Calculated properties

Calculations on Pr3Ga3Ge2O10S3 in P-62c with r2SCAN+rVV10 yield a formation enthalpy of -2.39 eV per atom.
With r2SCAN+D4, we obtain for scheelite-type PbWO4 in I41/a a lattice parameter along the a axis of 5.483 Å and a c of 12.008 Å. Measurements on it find a = 5.45, c = 12.03 Å (H0_4).
Calculations on TlSe-type thallium indium telluride (at the r2SCAN+rVV10 geometry) with r2SCAN0 yield a theoretical Eg of 1.74 eV. When it is measured, the band gap is 0.86 eV (indirect).
Calculations on t-sodium tetrathiophosphate with r2SCAN-L yield a volume per atom of 21.0 A^3/atom. As measured, it has a volume of 21.44 Å³/atom (300 K, diffraction).
Calculations on rock-salt MgS in Fm-3m with PBE yield an isotropic shear modulus of 51.7 GPa, a Young's modulus of a randomly oriented polycrystal of 126 GPa, a ν_iso of 0.217, a stiffness matrix element C11 of 139 GPa, a stiffness matrix element C12 of 41.6 GPa and a stiffness matrix element C13 of 41.6 GPa.
Calculations on inverse Heusler Fe2CoGa with r2SCAN+D4 yield a lattice parameter along the a axis of 5.709 Å.
With HSE06, we obtain for Ba2BiInSe5 in Cmc2_1 a volume per atom of 30.9 A^3/atom. In experiments on it, the volume is 30.29 Å³/atom (293 K, diffraction).
With HSE06, we obtain for WB4 in P63/mmc a stiffness matrix element C33 of 1053 GPa, a stiffness matrix element C44 of 182 GPa and a stiffness matrix element C66 of 236 GPa.